Simulation summary

| Compound | Symmetry | Case | Theory | Remark | Result | measured |
|---|---|---|---|---|---|---|
| TaGe2 | P6222 | +0.75% shear strain between [0001] and [1-100] | vdW-DF-C09 | - | density of states within about 0.2 eV of the Fermi level 0.367 states/eV per atom; energy relative to the unstrained cell 0.305 meV/atom; shear stress 0.806 GPa | - |
| Pd3Ag | I4/mmm | - | vdW-DF3-opt2 | - | density of states within about 0.2 eV of the Fermi level 1.413 states/eV per atom; mean Fermi velocity 2.346 10⁵ m/s | - |
| InGa2BAs4 | R3m | ε_biax = -1.6% in the (0001) plane | r2SCAN meta-GGA | without LO-TO splitting | highest zone-center phonon 629 cm-1 | - |
| BaIn2Se2Te2 | Cccm | - | PET-MAD-S 1.6 (machine-learned potential) | - | volume 35.7 Å³/atom | - |
| HfNb5Pd2 | Immm | ε_biax = +1% in the (100) plane | HSE06 hybrid DFT | - | volume 17.5 Å³/atom | - |
| AuGeP | P3m1 | - | r2SCAN meta-GGA | - | bulk modulus 104 GPa | - |
| Mg2ZrCu4Ge | P4/mmm | - | rVV10 | - | formation energy -0.07 eV/atom | - |
| La2Rh4NiPdB2 | I4/mmm | ε_[001] = +3%, uniaxial | HISS | - | density of states within about 0.2 eV of the Fermi level 0.134 states/eV per atom; energy relative to the unstrained cell 9.100 meV/atom; uniaxial stress, positive in tension 6.251 GPa | - |
| GaAlNP | R3m | - | TM | - | formation energy -0.37 eV/atom | - |
| ordered In0.4Al0.6Sb | R3m | - | HISS | - | calculated band gap 1.65 eV | - |
| NaCuSe | P63/mmc | - | HSE06 hybrid DFT | - | volume 20.4 Å³/atom | NaCuSe (P4/nmm): volume 19.11 Å³/atom (diffraction) |
| Hf2V2C3N | Pmmm | - | r²SCAN+SOC | - | density of states within about 0.2 eV of the Fermi level 0.377 states/eV per atom | - |
| Ti4Si3Pd | P4/mmm | - | vdW-DF3-opt1 | - | formation energy -0.61 eV/atom | - |
| GaAl6P6As | R3m | - | revPBE0 | - | volume 21.0 Å³/atom | - |
| ordered Mg0.8Zn0.2S0.4Se0.6 | Imm2 | ε_biax = -0.75% in the (001) plane | r2SCAN meta-GGA | - | lattice constant a 4.054 Å; lattice constant b 20.28 Å; lattice constant c 5.828 Å; density 3.213 g/cm³; mean distance to the nearest neighbour 2.446 Å; shortest distance from Se to its first shell of neighbours 2.473 Å | - |
| HfRuI6 | P-31m | ε_biax = -1.5% in the (0001) plane | r²SCAN+D3(BJ) | - | calculated smallest direct gap 1.431 eV | - |
| CdGaAlSSe3 | P1 | ε_biax = -1% in the (001) plane | r2SCAN meta-GGA | - | lowest optical phonon at the zone centre (negative if imaginary) 66.23 cm⁻¹ | - |
| NaAlO2 | I-42d | - | HSE06+BSE | - | binding energy of the lowest direct exciton 0.904 eV; refractive index at 589 nm with excitons 1.715 | NaAlO2 (Pna21): refractive index 1.566 (at 589 nm) |
| ordered Sc0.25In0.5Al0.25N | R-3m | ε_biax = +1.2% in the (0001) plane | DFT (PBEsol) | - | volume 11.3 Å³/atom | - |
| La3Tl3S3Te2Se | Cm | - | WC | doubtful: it includes the strain energy of another functional's geometry | formation energy -1.33 eV/atom | - |
| Sc2Y | P6/mmm | - | DFT (PBEsol) | - | resistivity times mean free path, ρλ (in the basal plane) 11.20 10⁻¹⁶ Ω m²; resistivity times mean free path, ρλ (along c) 8.930 10⁻¹⁶ Ω m² | - |
| iron pyrite (FeS2) | - | at 10 gigapascals | r2SCAN meta-GGA | - | lowest optical phonon at the zone centre (negative if imaginary) 233.7 cm⁻¹; mean lattice thermal conductivity at 300 K 64.38 W/(m K); mean lattice thermal conductivity at 300 K with a single isotope of each element 70.94 W/(m K) | FeS2 (Pa-3) at ambient pressure: thermal conductivity 40 W/(m K) (polycrystal, 300 K) |
| HfTiCu | I4mm | ε_[100] = -1.5%, uniaxial | DFT (PBEsol) | without LO-TO splitting | highest zone-center phonon 248 cm-1 | - |
| HfRh2Ga | I4/mmm | - | HSE06 hybrid DFT | - | density of states within about 0.4 eV of the Fermi level 0.446 states/eV per atom | - |